{"compound": "CaO₆PbTiZr", "space_group": "I4̄, tetragonal", "method": "DFT-r2SCAN", "electron effective mass [m_e]": 1.04}
{"compound": "rock-salt ScN", "space_group": "Fm-3m", "system": "(001) surface, 11.2 Å film", "method": "revPBE", "work function [eV]": 3.4}
{"compound": "ThSi2", "space_group": "I41/amd", "system": "(110) surface, 4.3 Å film", "method": "DFT-r2SCAN", "surface energy [J/m2]": 1.1}
{"compound": "C₂TaZr", "space_group": "P4/mmm, tetragonal", "system": "under -1.6% of biaxial strain in the (001) plane", "method": "DFT (LDA)", "density of states within about 0.4 eV of the Fermi level [states/eV per atom]": 0.258}
{"compound": "RbCu4S3", "space_group": "P4/mmm", "method": "TPSS", "remark": "doubtful", "density of states within about 0.4 eV of the Fermi level [states/eV per atom]": 0.417}
{"compound": "Au₄O₃S₃", "space_group": "C2, monoclinic", "method": "DFT (LDA)", "remark": "doubtful: the gap is so narrow that the bands may be inverted", "hole mass (harmonic mean over directions) [m_e]": 2.557}
{"compound": "willemite-II silicon nitride", "system": "O_N defect, 12.5% O", "experiment": "undoped Si3N4 (γ, spinel, Fd-3m): band gap = 5.05 eV (direct)", "method": "DFT-r2SCAN", "calculated widest gap near the Fermi level [eV]": 3.778, "calculated gap between filled and empty levels [eV]": 0.000}
{"compound": "Au₃Pd₂(100)", "space_group": "C2/m, monoclinic", "system": "4.0 Å film", "method": "DFT-PBEsol", "work function [eV]": 5.2}
{"compound": "ordered Si₀.₅Ge₀.₂₅Sn₀.₂₅", "space_group": "P3m1, trigonal", "method": "DFT-PBEsol", "lattice constant a [Å]": 4.066, "lattice constant c [Å]": 6.723}
{"compound": "ordered Si₀.₅Ge₀.₃₇₅Sn₀.₁₂₅", "space_group": "Cm, monoclinic", "method": "DFT-PBE", "calculated band gap [eV]": 0.0}
{"compound": "HfTi2VO8", "space_group": "Pm", "method": "DFT-r2SCAN", "lattice constant a [Å]": 6.022, "lattice constant b [Å]": 3.792, "lattice constant c [Å]": 9.034}
{"compound": "CdSSeZn(112̄0)", "space_group": "P3m1, trigonal", "system": "8.2 Å film", "method": "DFT-PBE", "mean distance to the nearest neighbour [Å]": 2.411, "distance between the film's outermost nuclei [Å]": 6.991, "shortest distance between two atoms [Å]": 2.295}
{"compound": "chalcopyrite Ga₀.₅Al₀.₅N", "system": "Zn_Al defect, 1 in 8", "method": "r2SCAN+D4", "remark": "doubtful", "net spin moment of the cell [μB]": 0.333, "largest spin moment on one atom [μB]": 0.059}
{"compound": "cubic lanthanum oxyfluoride", "space_group": "F4̄3m, cubic", "experiment": "LaOF (R-3m): volume = 15.96 Å³/atom (diffraction)", "method": "DFT-PBE", "volume [Å³/atom]": 16}
{"compound": "BeZnS2", "space_group": "P3m1", "system": "P substituting for S (next to 3 Be and 1 Zn), under -3% of biaxial strain in the (0001) plane, 1 in 18", "method": "WC", "remark": "doubtful: it includes the strain energy of another functional's geometry", "substitution energy [eV]": 2.8}
{"compound": "BrFN₂Ti₂", "system": "neutral V_Ti defect (4-fold site) in a sheet, 24-atom cell, from the pure elements", "method": "DFT (LDA)", "remark": "doubtful: it includes the strain energy of another functional's geometry", "formation energy [eV]": 10.3}
{"compound": "ordered Sn₀.₅Ge₁.₅Pb(100)", "space_group": "I4̄m2, tetragonal", "system": "4.5 Å film", "method": "DFT-PBE", "ionization potential [eV]": 4.3}
{"compound": "GeSb2Se4", "space_group": "R-3m", "system": "neutral Se interstitial, 28-atom cell", "method": "DFT-PBEsol", "largest shift of a host atom [Å]": 0.769}
{"compound": "1T-tin disulfide", "system": "isolated sheet, 2 layers", "experiment": "SnS2 (P-3m1): electron affinity = 4.24 eV", "method": "PBE+D3(BJ)", "electron affinity [eV]": 5.2}
{"compound": "L12-ordered Fe₃Pt(111)", "system": "6.5 Å film", "method": "PET-OMat-S (machine-learned potential)", "surface energy [J/m2]": 2.0}
{"compound": "silver indium telluride", "space_group": "P4̄m2, tetragonal", "experiment": "AgInTe2 (I-42d): volume = 33.02 Å³/atom (diffraction)", "method": "DFT-r2SCAN", "volume [Å³/atom]": 34}
{"compound": "InSbTe3", "system": "Cl substituting for Te (next to 3 In and 3 Sb) in a sheet, 1 in 12", "method": "DFT-PBE", "substitution energy [eV]": -0.9}
{"compound": "ZrTi4N5", "space_group": "C2/m", "system": "(100) surface, 8.8 Å film", "method": "DFT-r2SCAN", "density of states within about 0.2 eV of the Fermi level [states/eV per atom]": 0.395}
{"compound": "ReSSe", "space_group": "P1̄, triclinic", "system": "isolated sheet, 2 layers", "experiment": "bulk ReSSe (alloy, P-1): optical gap = 1.39 eV (exciton peak in optical absorption)", "method": "HSE06@PBE", "calculated band gap [eV]": 1.8}
{"compound": "Cs3KSe6", "space_group": "Cm", "method": "PET-MAD-S 1.6 (machine-learned potential)", "transverse speed of sound in a polycrystal [km/s]": 1.248, "elastic Debye temperature [K]": 123.7}
{"compound": "LuMg₃(111)", "space_group": "Pm3̄m, cubic", "system": "13.0 Å film", "method": "DFT (LDA)", "work function [eV]": 3.7}
{"compound": "AlN₅Sc₂Y₂", "space_group": "R3m, rhombohedral", "system": "Sr_Y defect (site 1 of 2), 1 in 6", "method": "DFT-PBEsol", "substitution energy [eV]": 3.9}
{"compound": "C15 Co₂Ti", "space_group": "Fd3̄m, cubic", "system": "Zr_Ti defect, 12.5% Zr", "method": "DFT-r2SCAN", "density of states within about 0.4 eV of the Fermi level [states/eV per atom]": 1.306}
{"compound": "MoSe₄Zr", "space_group": "Cm, monoclinic", "system": "isolated sheet, 2 layers", "method": "DFT-PBE", "density of states within about 0.2 eV of the Fermi level [states/eV per atom]": 0.550}
{"compound": "Sr3P4", "space_group": "Fdd2", "system": "(010) surface, 12.9 Å film", "method": "DFT-PBEsol", "calculated smallest direct gap [eV]": 0.914}
{"compound": "O₄TiV(100)", "space_group": "P4̄2₁m, tetragonal", "system": "4.6 Å film", "method": "DFT-PBEsol", "surface energy [J/m2]": 0.8}
{"compound": "HfZr2N3", "space_group": "P-3m1", "system": "C substituting for N (site 4 of 4), 1 in 18", "method": "DFT-r2SCAN", "density of states within about 0.4 eV of the Fermi level [states/eV per atom]": 0.249}